ordered Mg0.5Zn0.5O (P3m1, no. 156), P3m1 order with 33% unlike pairs / PBE / atomic volume 12.3 A^3/atom
MnS (P6_3/mmc, no. 194) / PBEsol (remark: not the ground state) / atomic volume 12.4 A^3/atom [observed: MnS (F-43m): volume = 21.95 Å³/atom (diffraction)]
C15 HfZn2 (Fd-3m) / PBE / atomic volume 16.5 A^3/atom [observed: volume = 16.34 Å³/atom (diffraction)]
InAlPAs (P3m1), -1.6% biaxial strain in the (0001) plane / revPBE+D3(BJ) / atomic volume 23.1 A^3/atom
ordered PbHf0.5Ti0.5O3 (P4/mmm, no. 123), at 20 GPa / MACE-MPA-0 (machine-learned potential) / atomic volume 12.3 A^3/atom
3R-MoS2, +2.25% biaxial strain in the (0001) plane / LDA / atomic volume 17.3 A^3/atom [observed: unstrained MoS2 (R3m): volume = 17.61 Å³/atom (diffraction)]
β-Mn2V2O7 (C2/m, no. 12) / PET-OMat-S (machine-learned potential) / atomic volume 13.3 A^3/atom [observed: volume = 12.85 Å³/atom (diffraction)]
CuAu-ordered GaAlN2 (P-4m2) / PBE / atomic volume 11.4 A^3/atom
CdPbSSe (R3m, no. 160), +0.5% biaxial strain in the (11-20) plane / PET-OMAD-S (machine-learned potential) / atomic volume 24.0 A^3/atom
Co2RuPd2Si5 (P4mm, no. 99) / MACE-MPA-0 (machine-learned potential) (remark: doubtful: it relaxed to a cell whose proportions differ from the given one's by over 8%) / atomic volume 12.5 A^3/atom
SnSSe (R3m, no. 160) / PBE+D3(BJ) / atomic volume 22.6 A^3/atom
MgZn5O6 (P-4m2, no. 115) / rigid-ion Morse (force field) / atomic volume 11.7 A^3/atom
fcc Ca (Fm-3m, no. 225) / WC / atomic volume 40.7 A^3/atom [observed: volume = 43.34 Å³/atom (diffraction)]
GeSSe (Cc, no. 9), -2% uniaxial strain along [001] / PET-OMAD-S (machine-learned potential) / atomic volume 25.0 A^3/atom
GeSi3O8 (P2/m), -0.8% uniaxial strain along [100] / rigid-ion Morse (force field) / atomic volume 8.6 A^3/atom
CdTe (P63/mmc), at 1 GPa / PET-OMat-S (machine-learned potential) / atomic volume 28.7 A^3/atom [observed: CdTe (F-43m) at ambient pressure: volume = 34.01 Å³/atom (diffraction)]
ordered WS1.5Se0.5 (P3m1, no. 156) / vdW-DF-C09 / atomic volume 18.1 A^3/atom
B2 IrAl (Pm-3m) / LDA / atomic volume 13.1 A^3/atom
melilite-type Eu2MgSi2O7 / PBE+U / atomic volume 14.3 A^3/atom [observed: volume = 13.84 Å³/atom (293 K, diffraction)]
InSbPAs (Pmm2, no. 25), +0.75% biaxial strain in the (010) plane / PBE / atomic volume 24.8 A^3/atom
FeCoB2 (I-4m2) / PET-OMat-S (machine-learned potential) / atomic volume 7.9 A^3/atom
ordered Ti0.5Zr0.5N (P4/mmm, no. 123) / PET-OMat-S (machine-learned potential) / atomic volume 11.0 A^3/atom
V7WCN5 (Amm2) / SevenNet-l3i5 (machine-learned potential) / atomic volume 10.0 A^3/atom
Mn2Fe3PdNi4 (P4mm), +1% uniaxial strain along [110] / PBE / atomic volume 12.3 A^3/atom
Na5H7Se4O18 (P-1), -1.2% biaxial strain in the (010) plane / r2SCAN / atomic volume 11.5 A^3/atom [observed: unstrained Na5H7Se4O18 (P-1): volume = 11.94 Å³/atom (diffraction)]
ordered In0.2Al0.8P (R3m, no. 160), -1% uniaxial strain along [0001] / SevenNet-l3i5 (machine-learned potential) / atomic volume 21.7 A^3/atom
CaLa2FeO6 (R-3, no. 148), -0.5% uniaxial strain along [0001] / PET-OMat-S (machine-learned potential) / atomic volume 13.4 A^3/atom
beta-BeO, +2% biaxial strain in the (001) plane / r2SCAN / atomic volume 7.3 A^3/atom [observed: unstrained BeO (P42/mnm): volume = 6.97 Å³/atom (diffraction)]
CaMnSe3 (I4/m) / PBE (remark: not the ground state) / atomic volume 22.4 A^3/atom
TiCl2 (Fm-3m, no. 225) / PET-OMat-S (machine-learned potential) / atomic volume 20.5 A^3/atom
AlW2VO8 (P2/c) / PBE+U / atomic volume 10.9 A^3/atom
1T-TiTe2 (P-3m1, no. 164) / rev-vdW-DF2 / atomic volume 26.5 A^3/atom [observed: volume = 26.76 Å³/atom (diffraction)]